compound	symmetry	experiment	functional	sound velocity, longitudinal [km/s]	transverse sound velocity [km/s]	θ_D [K]
rock-salt NbC	Fm-3m	Debye temperature = 790 K (calorimetric, T³ term of the low-temperature heat capacity)	rVV10	8.50	5.07	736
α-Ca	-	longitudinal speed of sound = 4180 m/s, or 4.18 km/s (α (Cu type, fcc)), transverse speed of sound = 2.49 km/s, Debye temperature = 230 K (fcc, low-temperature value)	DFT-PBEsol	4.12	2.18	206
chalcopyrite CdSnP2	I-42d	Debye temperature = 264 K (chalcopyrite)	optB88-vdW	4.52	2.44	271
cubic LuH2	-	Debye temperature = 361 K	DFT-PBE	4.28	2.53	377
full-Heusler Ni2HfSn	-	Debye temperature = 280 K (Heusler)	revPBE	4.36	2.05	268
cubic YbB6	Pm-3m, No. 221	Debye temperature = 265 K (298 K, from elastic constants, derived from measured elastic constants)	AM05	6.79	3.71	514
GaP	-	longitudinal speed of sound = 6.32 km/s (298 K), transverse speed of sound = 3.75 km/s, Debye temperature = 456 K (zincblende)	revPBE+D3	6.13	3.56	431
rock-salt NiO	-	longitudinal speed of sound = 6.6 km/s (293 K), transverse speed of sound = 3.65 km/s (298 K), Debye temperature = 595 K (single crystal, calorimetric, low-temperature specific heat)	rev-vdW-DF2	6.70	3.35	532